According to hybrid DFT (HSE06), Ti2Au4Ni2B (I4/mmm) has a calculated energy band gap of 0.00 eV.
According to DFT (LDA), InAl2P2As (I-4m2) (-4.5% biaxial strain in the (110) plane) has a calculated energy band gap of 1.05 eV.
According to MS1, FeC2N2S2 (P-1, #2) has a calculated energy band gap of 0.93 eV. Experimentally, FeC2N2S2 (C2/m) has a band gap of 3.2 eV (powder, diffuse reflectance).
According to rMS-RPBEl, HgO (P3221) has a calculated energy band gap of 1.71 eV. Measurements on HgO (montroydite, Pnma) find a band gap of 1.9 eV.
According to r2SCAN+D3(BJ), silicon(II) sulfide (SiS) (Cmc2_1, #36) (+3% equibiaxial strain in (010)) (remark: doubtful: so small a gap may close between the k-points) has a calculated energy band gap of 0.03 eV.
According to AM05, GaAl2P3 (Imm2, #44) (+3% equibiaxial strain in (001)) has a calculated energy band gap of 1.22 eV.
According to GW (G0W0@HSE06), CsRbLi4BiSb (Pmm2, #25) (at p = 8 GPa) has a calculated energy band gap of 2.12 eV.
According to HISS, La2NiZn (Fm-3m) has a calculated energy band gap of 0.00 eV.
At the GLLB-SC level, SrCaGe (F-43m, #216) shows a calculated energy band gap of 1.38 eV.
At the HSE12s level, ZrSi5C4Ge2 (P3m1, #156) shows a calculated energy band gap of 0.00 eV.
At the hybrid DFT (HSE06) level, CrPdFe2Ni2 (Imm2) (remark: not the ground state) shows a calculated energy band gap of 0.00 eV.
According to HLE17, TiAs2O6F2 (P-3m1, #164) has a calculated energy band gap of 2.53 eV.